DFT results

With PBE, we obtain for HfO8Zr3 [Pm] a formation energy of -3.4 eV atom⁻¹.

With PET-OMat-S (machine-learned potential), we obtain for GeSi4Sn [Imm2] (biaxially strained by -0.75% in the (001) plane) (remark: without LO-TO splitting) an ω_max(Γ) of 456 1/cm.

Calculations on zinc orthosilicate-II (biaxially strained by -0.75% in the (001) plane) with HSE06@PBE yield a calculated lowest direct band-gap energy E_dir of 4.773 eV. As measured, unstrained Zn2SiO4 (willemite, R-3) has a band gap of 5.4 eV.

With PBE, we obtain for FeCoNi2 [F-43m] a formation energy of 0.0 eV atom⁻¹.

With MACE-MPA-0 (machine-learned potential), we obtain for O4Sc2Zn spinel (remark: without LO-TO splitting) an ω_max(Γ) of 603 1/cm.

With PBE+D3(BJ), we obtain for 1T-PtSe2 [P-3m1] a ρ0 × λ (∥ c) of 31.66 10⁻¹⁶ Ω m².

With optB86b-vdW, we obtain for CHfN4Zr4 [R3m] a calculated bandgap energy of 0.0 eV.

With PBEsol, we obtain for LaNbO4 [I41/a] (at 5 GPa) a mean atomic volume of 13 Å3/atom. Measurements on LaNbO4 (C2/c) at ambient pressure find a volume of 13.95 Å³/atom (diffraction).

Calculations on Br6Cs2MgPb [P4/mmm] with r2SCAN yield a calculated bandgap energy of 2.5 eV.

With r2SCAN+D3(BJ), we obtain for Al2Ga2O8Sn [C2/m] a formation energy of -2.5 eV atom⁻¹.

Calculations on CsCl-type cobalt monosilicide [Pm-3m] (ε_biax = +3.6% in the (111) plane, all other strains zero) with PBE yield a magnetic moment of 0.3 Bohr magnetons per atom.

Calculations on AlN6Sc5 [R3] with MACE-MPA-0 (machine-learned potential) (remark: doubtful) yield a mean atomic volume of 13 Å3/atom.